Simulation summary

Formula & Symmetry & Case & observed & Method & Result \\
\hline
In9As8N & P1 & - & - & r2SCAN meta-GGA & compression modulus 62 GPa \\
BeZn$_{15}$O$_{16}$ & No. 8 & - & - & r²SCANh & formation enthalpy -1.74 eV atom⁻¹ \\
Cd3Zn8BeTe12 & P1 & - & - & HSEsol & formation enthalpy -0.55 eV atom⁻¹ \\
CrV$_{5}$ & No. 65 & - & - & r2SCAN meta-GGA & elastic shear modulus 35 GPa; modulus of elasticity 97 GPa \\
β-indium monoselenide & - & Ge on the Se site & - & the study of a defect (r²SCAN+rVV10, against HSE06's band edges) & E$_{form}$ (mid-gap Fermi level, growth conditions favoring the defect) 1.65 eV \\
Ba19Ga9N9 & C2/m & (51-1) surface & - & r²SCAN+rVV10 & surface energy per unit area 0.59 J/m^2 \\
Pt$_{3}$Si & No. 62 & - & - & r2SCAN meta-GGA & V/N 14.8 Å^3/atom \\
SnPtLa$_{3}$(103) slab & No. 62 & - & - & r2SCAN meta-GGA & vacuum work function 2.55 eV \\
AuLa$_{8}$Ba$_{3}$F$_{32}$ & No. 8 & - & - & DFT (PBEsol) & calculated VBM–CBM gap 0.81 eV \\
NiCr2S4 & C2/m & neutral Cr vacancy & - & r2SCAN meta-GGA & vacancy-induced Δμ$_{tot}$ 2.9 Bohr magnetons \\
Zr$_{2}$Hf$_{3}$Ge$_{3}$ & No. 193 & - & - & r2SCAN meta-GGA & V/N 19.3 Å^3/atom \\
Er$_{4}$S$_{3}$ & No. 166 & - & - & r2SCAN meta-GGA & formation enthalpy -1.91 eV atom⁻¹ \\
magnesium chromate & No. 12 & - & volume 12.47 Å³/atom (diffraction) & HSE06 hybrid DFT & V/N 12.4 Å^3/atom \\
stannite-type MnCu$_{2}$GeTe$_{4}$ & - & - & - & r2SCAN meta-GGA & compression modulus 51 GPa \\
In$_{4}$S$_{3}$ & No. 58 & - & - & the study of doping limits (r²SCAN+rVV10, against HSE06's band edges) & n-type Fermi-level limit below E$_{C}$ -0.05 eV; p-type doping limit above the VBM 0.51 eV \\
Ba2Ir3O8 & R-3m & - & - & r2SCAN meta-GGA & compression modulus 123 GPa \\
Sr16BiSc7W8O48 & P-1 & - & - & r²SCAN+U & elastic shear modulus 66 GPa; modulus of elasticity 174 GPa \\
corundum-type Ti2O3 & R-3c & (11-20) surface & Ti2O3 (R-3c): work function 3.9 eV (single crystal, (10-12) face, UHV cleaved) & r2SCAN meta-GGA & vacuum work function 3.75 eV \\
SnPr$_{3}$(111) slab & No. 221 & - & - & r2SCAN meta-GGA & surface energy per unit area 0.86 J/m^2 \\
TbBiO2Cl2 & P4mm & (001) surface & - & r²SCAN+rVV10 & surface energy per unit area 0.47 J/m^2 \\
Al$_{2}$RhLi(111) slab & No. 225 & - & - & r²SCAN+rVV10 & surface energy per unit area 1.55 J/m^2 \\
Zr5Sb4 & I4/m & - & - & r2SCAN meta-GGA & formation enthalpy -0.66 eV atom⁻¹ \\
AlCo$_{4}$Mn$_{3}$ & No. 229 & - & - & r2SCAN meta-GGA & V/N 11.4 Å^3/atom \\
OsNd$_{2}$NaO$_{6}$ & No. 14 & - & - & r²SCAN+rVV10 & formation enthalpy -2.67 eV atom⁻¹ \\
pyrochlore Ir$_{2}$Ca$_{2}$O$_{7}$(111) slab & - & - & - & r2SCAN meta-GGA & H adsorption energy (r2SCAN) -3.066 eV; *CO adsorption energy ΔE from r2SCAN -3.84 eV; r2SCAN adsorption energy of H relative to that of CO 0.77 eV \\
V$_{12}$Ag$_{11}$KF$_{72}$ & No. 12 & - & - & r2SCAN meta-GGA & total magnetic moment per atom 0.00 μ_B/atom \\
palladium selenite & No. 11 & - & - & HSE06 hybrid DFT & calculated minimum direct energy gap 3.16 eV \\
AlMg$_{2}$AgSe$_{4}$ & No. 121 & neutral Se monovacancy & - & r2SCAN meta-GGA & vacancy-induced Δμ$_{tot}$ 0.00 Bohr magnetons \\
La$_{3}$SiCl$_{3}$ & No. 214 & - & - & r²SCAN+rVV10 & V/N 30.0 Å^3/atom \\
La2MgNiO6 & R-3 & - & - & r²SCAN+U+rVV10, without spin-orbit coupling, at 300 K & electron DOS mass 2.74 mₑ; hole density-of-states effective mass 2.90 mₑ \\
pre-perovskite PTO & No. 87 & - & - & DD-r²SCANH with spin-orbit coupling & calculated VBM–CBM gap 4.10 eV \\
Ta5Al3C & P63/mcm & (21-30) surface & - & r2SCAN meta-GGA & surface energy per unit area 2.50 J/m^2 \\